Calculated properties

According to PBEsol, RuNiSi$_4$ [#166] has a heat of formation of -0.40 eV per atom.
At the PBE+U level, Eu$_2$Ni$_{12}$P$_7$ [#174] shows a maximum site-projected spin moment of 6.640 μB.
According to PBEsol, AuSi$_2$N$_3$ [#36] (+1.2% biaxial strain parallel to (100)) (remark: doubtful) has a direction-averaged hole mass m$_h$ (harmonic mean) of 1.319 m0.
At the LAK level, Pd$_2$Si$_3$ [#164] shows a theoretical band gap E$_g$ of 0.00 eV.
At the PBEsol level, TiCoNi$_2$Al$_2$ [#38] (remark: doubtful: it includes the strain energy of another functional's geometry) shows a heat of formation of -0.48 eV per atom.
According to PBEsol, HgCl [I41/amd] (remark: doubtful) has a DOS within ~0.2 eV of E$_F$ of 0.390 states/eV per atom.
According to MACE-MPA-0 (machine-learned potential), RhAl5 [Amm2] (+3% uniaxial strain along [010]) has an E(ε) − E(0) of 3.796 meV per atom and a stress along the uniaxial loading direction (positive for tension) of 2.474 GPa.
According to WC, a sheet of Sn6MgZnO8 has an average electron effective mass of 0.53 m0.
At the PBE level, zirconium silicate [#65] shows a VRH shear modulus G of 121.0 GPa and an E$_{VRH}$ of 309.0 GPa. In experiments on ZrSiO4 (zircon, I41/amd), the shear modulus is 98.5 GPa (293 K, resonant ultrasound spectroscopy) and the Young's modulus is 195 GPa (298 K).
According to PBEsol, AgCu$_3$O$_2$ [#166] (remark: doubtful) has an average electron effective mass of 0.80 m0.
According to LDA, Al$_2$B$_4$N$_3$P$_3$ [#8] ((001) in-plane biaxial strain of -3%, no out-of-plane cell relaxation) has a DOS within ~0.4 eV of E$_F$ of 0.089 states/eV per atom.
According to LDA, beta-Si3N4 [P63/m] (started as P63/m) has a theoretical band gap E$_g$ of 4.06 eV. In experiments on Si3N4 (amorphous), the band gap is 5.0 eV (298 K).